| crystal | space group | theory | remark | formation energy [eV/atom] | experiment |
|---|---|---|---|---|---|
| Fr2RbBiH6 | Fm-3m | DFT (r2SCAN) | - | -0.01 | - |
| Mo2GeSi3 | Amm2 | PET-MAD-S 1.6 (machine-learned potential) | - | -0.35 | - |
| In2SnTe | I-42d | DFT (PBEsol) | - | -0.10 | - |
| NaK3Cl4 | Cmmm | r2SCAN+D4 | - | -2.21 | - |
| ZnBeMgSe3 | P3m1 | hybrid DFT (HSE06) | - | -1.00 | - |
| SrTeF6 | Fm-3m | hybrid DFT (HSE06) | - | -2.83 | - |
| In5AlN6 | Pmm2 | PET-OMAD-S (machine-learned potential) | - | -0.22 | - |
| Ti3ZnAl2 | P4/mmm | DFT (PBEsol) | - | -0.35 | - |
| Zr6RuAlC4 | P-6m2 | PET-MAD-S 1.6 (machine-learned potential) | - | -0.82 | - |
| LiZrNO | P-6m2 | MACE-MPA-0 (machine-learned potential) | - | -2.10 | - |
| Ba4AlGa3O10 | Fmm2 | MACE-MPA-0 (machine-learned potential) | - | -2.45 | - |
| Ca3MgPBiI2 | Pm | DFT (PBEsol) | - | -1.21 | - |
| Al2PdFe | P4/mmm | RPA@PBEsol | doubtful: it includes the strain energy of another functional's geometry | -0.62 | - |
| Cd8PtCu3 | Pm-3m | hybrid DFT (HSE06) | - | 0.00 | - |
| ZnSe | I4/m | N12 | doubtful: it includes the strain energy of another functional's geometry | -0.54 | ZnSe (F-43m): formation enthalpy -164.54 kJ/mol (298 K) |
| AlFeCo2 | P4/mmm | RPA@PBEsol | doubtful: it includes the strain energy of another functional's geometry | -0.30 | AlFeCo2 (alloy, Pm-3m): formation enthalpy -90 kJ/mol (298 K, high-temperature direct synthesis calorimetry) |